Calculated properties

monoclinic Zr2TiPdSi4 (Pm) (ε_[001] = +4.5%, uniaxial) was studied in r2SCAN, where its cell parameter a equals 5.254 Å, its length of lattice vector b equals 3.668 Å, its c equals 6.894 Å, its theoretical density equals 5.642 g/cm3, its mean nearest-neighbor separation equals 2.559 Å and its d_min(Si–first shell) equals 2.479 Å.

Measurements on LiC (Immm) find a = 3.652, b = 4.831, c = 5.434 Å (diffraction, on the paper's own axes). Measurements on unstrained LiC (orthorhombic, Immm) find a density of 1.3 g/cm³. orthorhombic LiC (Immm) (biaxial ε∥ = +1%, (001) plane) was studied in PBE, where its cell parameter a equals 3.665 Å, its length of lattice vector b equals 4.878 Å, its c equals 5.352 Å, its theoretical density equals 1.315 g/cm3, its mean nearest-neighbor separation equals 1.736 Å and its d_min(C–first shell) equals 1.259 Å.

monoclinic In6PSb5 (Pm) was studied in PBEsol, where its cell parameter a equals 7.852 Å, its length of lattice vector b equals 4.536 Å, its c equals 11.10 Å, its theoretical density equals 5.579 g/cm3, its mean nearest-neighbor separation equals 2.728 Å and its angle β between the conventional lattice vectors a and c equals 90.06 °.

Within PBE, tetragonal RuNiSi4 (P4/mmm) is found to have a cell parameter a of 3.882 Å, a c of 5.676 Å, a theoretical density of 5.282 g/cm3, a mean nearest-neighbor separation of 2.375 Å, a d_min(Si–first shell) of 2.360 Å and a first-shell Si bond distance (max.) of 2.991 Å.

Within PBEsol, trigonal As3Se2S (P-3m1) (pressure: 5 GPa) is found to have a cell parameter a of 3.971 Å, a c of 8.192 Å, a theoretical density of 6.157 g/cm3, a mean nearest-neighbor separation of 2.652 Å, a d_min(S–first shell) of 2.606 Å and a first-shell S bond distance (max.) of 2.606 Å.

In experiments on BaMn2Sb2 (I4/mmm), a = 4.397, c = 14.33 Å (tetragonal ThCr2Si2-type, single crystal, 300 K, single-crystal XRD). Within PBEsol, tetragonal BaMn2Sb2 (I4/mmm) is found to have a cell parameter a of 4.300 Å, a c of 13.68 Å, a theoretical density of 6.441 g/cm3 and a mean nearest-neighbor separation of 2.836 Å.

Within PBE, orthorhombic NiCu (Cmmm) is found to have a cell parameter a of 2.614 Å, a length of lattice vector b of 4.163 Å, a c of 4.179 Å, a theoretical density of 8.929 g/cm3 and a mean nearest-neighbor separation of 2.458 Å.

Within PBEsol, trigonal Ga5AlN6 (P31m) (biaxial ε∥ = +3%, (0001) plane) is found to have a cell parameter a of 5.653 Å, a c of 5.081 Å, a theoretical density of 5.428 g/cm3, a mean nearest-neighbor separation of 1.944 Å, a d_min(Al–first shell) of 1.905 Å and a first-shell Al bond distance (max.) of 1.930 Å.

Experimentally, unstrained CdSnO3 (perovskite type, Pnma) has a density of 7.615 g/cm³ (X-ray cell volume). monoclinic CdSnO3 (C2/m) (biaxial ε∥ = +2%, (010) plane) was studied in PBEsol, where its cell parameter a equals 14.21 Å, its length of lattice vector b equals 3.249 Å, its c equals 6.443 Å, its theoretical density equals 6.459 g/cm3, its mean nearest-neighbor separation equals 2.065 Å and its d_min(Sn–first shell) equals 1.980 Å.

monoclinic ordered Sc0.5In0.5N (Cm) was studied in PBEsol, where its cell parameter a equals 14.10 Å, its length of lattice vector b equals 3.234 Å, its c equals 6.441 Å, its theoretical density equals 6.544 g/cm3, its mean nearest-neighbor separation equals 2.246 Å and its angle β between the conventional lattice vectors a and c equals 103.2 °.

rhombohedral Li4MnCo3O8 (R-3m) was studied in PBE, where its cell parameter a equals 5.721 Å, its c equals 14.09 Å, its theoretical density equals 4.835 g/cm3 and its mean nearest-neighbor separation equals 1.986 Å.

monoclinic AuSbS2 (C2/m) (pressure: 4 GPa) was studied in PBE, where its cell parameter a equals 6.952 Å, its length of lattice vector b equals 3.857 Å, its c equals 7.337 Å, its theoretical density equals 7.821 g/cm3, its mean nearest-neighbor separation equals 2.619 Å and its d_min(S–first shell) equals 2.571 Å.